C12H6Br4 (C2/c): calculated and measured properties

Volume. Calculations give 14.1 Å³/atom with r2SCAN+rVV10. In the lab it is 14.44 Å³/atom (110 K, diffraction).